Simulation summary

Formula	Symmetry	Case	observed	Functional	Remark	Result
rhombohedral ZrHfC2	R-3m	-1% biaxial strain in the (0001) plane	-	PET-MAD-S 1.6 (machine-learned potential)	-	V/N 12.6 Å3/atom
trigonal Ga2In2As3P	P3m1	+3% biaxial strain in the (10-10) plane	-	PET-OMAD-S (machine-learned potential)	-	ΔE vs. the undeformed cell 15.79 meV atom⁻¹; average in-plane stress (tensile positive) 3.285 GPa
MnGa2SnO6	P-6m2	-	-	GGA-PBEsol	-	mass density 5.947 g/cc; mean NN distance 2.010 Å; a-axis length 3.348 Å; lattice parameter c 11.77 Å; mean bond length between the Sn site and its 5 nearest neighbours 2.026 Å
orthorhombic AlGaInP3	Imm2	+3% biaxial strain in the (001) plane	-	GGA-PBE	-	effective mass of electrons 0.17 m_e
tetragonal Ga2InAs3	I-4m2	-	-	GGA-PBE	-	V/N 25.7 Å3/atom
trigonal YLuO3	P3m1	-1% biaxial strain in the (0001) plane	-	GGA-PBE	-	theoretical E_gap 4.14 eV
TaSi5C6	P3m1	-	-	GGA-PBEsol	doubtful: it includes the strain energy of another functional's geometry	E_form -0.12 eV/atom
monoclinic Al5InN6	Cm	+2.4% biaxial strain in the (100) plane, other dimensions held	-	HSE06@PBE	-	theoretical direct gap E_g,dir 3.682 eV
cubic CdAuYMg	F-43m	-	-	GGA-PBE	-	electronic DOS in a window of about ±0.2 eV centered on the Fermi energy 0.513 states/eV per atom; average Fermi velocity 6.360 10⁵ m/s
tetragonal scandium niobate (ScNbO4)	P-4m2	-	-	GGA-PBE	-	E_form -2.96 eV/atom
RuNi3Si8	Cmmm	+0.5% biaxial strain in the (001) plane	-	GFN1-xTB (tight binding)	-	V/N 15.3 Å3/atom
rhombohedral InScB2O6	R-3	+1.2% uniaxial strain along [1-100]	-	PET-MAD-S 1.6 (machine-learned potential)	-	ΔE vs. the undeformed cell 1.042 meV atom⁻¹; σ (uniaxial, tension positive) 2.743 GPa
NaAlTe2	I4/mcm	-	a = 8.31 Å	GGA-PBEsol	-	a-axis length 8.108 Å; lattice parameter c 6.778 Å; mass density 4.549 g/cc; mean NN distance 2.833 Å; minimum first-shell distance around Te 2.647 Å; distance from Te to its farthest first-shell neighbor 2.647 Å
Pt2GeSi	P21/m	-	-	GGA-PBE	-	mean bond length between the Pt site and its 10 nearest neighbours 2.742 Å
orthorhombic ZrCe2O6	Immm	+1.5% biaxial strain in the (100) plane	-	GGA-PBE	doubtful	effective mass of electrons 5.39 m_e
hexagonal In2CuGeO6	P-6m2	-	-	GGA-PBEsol	-	electronic DOS in a window of about ±0.2 eV centered on the Fermi energy 0.122 states/eV per atom; spin polarization near E_F 12.62 %; highest spin magnetic moment among all atomic sites 0.603 μ_B